WC gives trigonal ordered Mg0.5Cd0.5S0.5Se0.5 (space group P3m1) (at 3 GPa) a harmonic average of the effective mass of holes over crystal directions of 0.496 m_e.

DFT-r2SCAN gives trigonal CaGaPO (space group P3m1) a volume of 17.9 Å³/atom.

DFT-PBEsol predicts that La2Zr2O5Te2 (space group I4/mmm) has an elastic stiffness constant C13 of 54.71 GPa, an elastic stiffness constant C33 of 73.92 GPa, an elastic stiffness constant C44 of 32.78 GPa, a Hill-averaged Poisson ratio of 0.266, a polycrystalline P-wave velocity of 4.763 km s⁻¹ and an aggregate shear-wave velocity VS of 2.688 km s⁻¹.

BLYP predicts that Ta2PtPd (space group Cmmm) (+1.5% biaxial strain in the (001) plane) has a volume of 17.6 Å³/atom.

DFT-HSE06 gives rhombohedral ordered Sn0.125Si0.375Ge0.5 (space group R3m) a volume of 23.1 Å³/atom.

HSE06+D3(BJ) gives rhombohedral MgPt3O8 (space group R-3m) a lowest ω_opt(Γ) (< 0 if imaginary) of 113.8 cm^-1.

DFT-PBEsol gives monoclinic Ba3NF3 (space group P21/m) a bulk modulus K of 47 GPa.

r2SCAN+D3(BJ)-ATM predicts that triclinic Sc3CuO6 (space group P-1) (+3% biaxial strain in the (010) plane) (remark: doubtful) has an average electronic part of the relative permittivity of 6.065 and a long-wavelength index of refraction (isotropic average) of 2.463.

DFT-r2SCAN predicts that Co3SiAl2 (space group P4/mmm) (remark: without LO-TO splitting) has a highest-frequency Γ mode without LO–TO splitting of 408 cm^-1.

DFT-r2SCAN gives monoclinic LaYO3 (space group P21/m) a lowest ω_opt(Γ) (< 0 if imaginary) of 92.57 cm^-1, an average electronic part of the relative permittivity of 3.531 and a long-wavelength index of refraction (isotropic average) of 1.879.

MACE-MPA-0 (machine-learned potential) predicts that trigonal ordered Cd2SnSe0.5Te2.5 (space group P3m1) has a volume of 29.3 Å³/atom.

DFT (LDA) gives cubic ZrAl3 a density of states within about 0.2 eV of the Fermi energy of 0.452 states/eV per atom and a Fermi-surface average of vF of 7.172 10⁵ m/s.

DFT (LDA) gives tetragonal V2NiPd5 (space group I4/mmm) a density of states within about 0.2 eV of the Fermi energy of 1.196 states/eV per atom, a spin polarization near the Fermi level of 92.04 % and a highest spin moment of any atom of 1.185 μ_B.

CHGNet 0.3.0 (machine-learned potential) predicts that MgCN2 (space group R-3m) (+1% uniaxial strain along [0001]) has a volume of 11.3 Å³/atom.

DFT-PBEsol predicts that trigonal CsLaPbF6 (space group P3) has a static dielectric constant ε0 of 19.7.

DFT-r2SCAN predicts that tetragonal AgCd2InS4 (space group I-42m) (at 6 GPa) (remark: without LO-TO splitting) has a highest-frequency Γ mode without LO–TO splitting of 345 cm^-1.

DFT-PBEsol gives tetragonal InP (space group P42/mnm) a bulk modulus K of 61 GPa. When InP (F-43m) is measured, the bulk modulus is 71.1 GPa.

DFT-HSE06 gives monoclinic NiPt2Au9 (space group C2/m) a density of states within about 0.4 eV of the Fermi energy of 0.352 states/eV per atom.

DFT-PBEsol predicts that Li2ThGeSeS3 (space group Pm) has a calculated bandgap of 0.90 eV.

DFT-PBEsol predicts that rhombohedral ordered Cd0.2Hg0.2Zn0.6S (space group R3m) has a volume of 21.4 Å³/atom.

DFT-r2SCAN gives monoclinic InSb3P2As2 (space group Cm) (on the lattice of InGa3P2As2) a density of states within about 0.2 eV of the Fermi energy of 0.315 states/eV per atom.

DFT-PBEsol gives rhombohedral Lu2Al2GaN5 (space group R-3m) a calculated bandgap of 0.95 eV.

DFT-r2SCAN gives tetragonal BaCuAlSi2 (space group I-4m2) an e-ph resistivity at room temperature (I ∥ ab) of 40.33 uOhm cm, a phonon-limited resistivity along the c axis at room temperature of 64.59 uOhm cm, an electron-phonon coupling constant λ of 0.406 and an electron mean free path at room temperature of 7.274 nm.

vdW-DF3-opt2 predicts that Al3GaS2Se4 (space group Cm) (remark: doubtful: it includes the strain energy of another functional's geometry) has an enthalpy of mixing ΔH_mix from the I41md end members Ga2SSe2 and Al2SSe2 of 2.122 meV per atom.